Crystal; Symmetry; Functional; Remark; Calculated band gap [eV]; experimental value
γ2-Mn5Al8; R3m; r2SCAN; -; 0.00; -
orthorhombic Ba1 Cu1 Gd1 Te3; Cmcm; HSE06; -; 1.20; -
Ag6SiF12; R-3; TASK; -; 0.00; -
tetragonal AgGaS2; -; HSE06+D3; -; 2.36; band gap = 2.73 eV
KFe2GeN; Cmcm; r2SCAN; -; 0.00; -
trigonal ordered Mg0.5Zn0.5O; P3m1; HSE06; -; 3.53; Mg0.5Zn0.5O (alloy): band gap = 4.5 eV (film)
monoclinic In1 O6 V2; C2/m; HSE06; -; 2.51; -
cubic Si1 Te1; Fm-3m; HSE06; -; 0.00; Si1 Te1 (amorphous): optical gap = 1.24 eV (mobility edge to mobility edge transition, pump-probe reflectivity)
triclinic Bi2 O21 S6; P-1; HSE06; -; 5.95; -
vacancy-ordered double perovskite Cs2TeCl6; -; HSE06; -; 3.29; optical gap = 2.51 eV (powder, optical absorption edge)
triclinic Ag1 Ga1 Ge1 S4; P1; HSE06 with spin-orbit coupling; -; 2.64; Ag1 Ga1 Ge1 S4 (Fdd2): band gap = 2.83 eV
K2NaCl3; P-3m1; HSE06; -; 6.43; -
rhombohedral Ni4 O8 Sr1; R-3m; HSE06; -; 1.71; -
rock-salt SnS; Fm-3m; HSE06; without spin-orbit coupling; 0.00; SnS (Pnma): band gap = 1.07 eV
CuCd2GaTe4; I-42m; DD-r²SCANH with spin-orbit coupling; -; 1.14; -
cubic Cu1 In1 Zr1; F-43m; r2SCAN; -; 0.00; -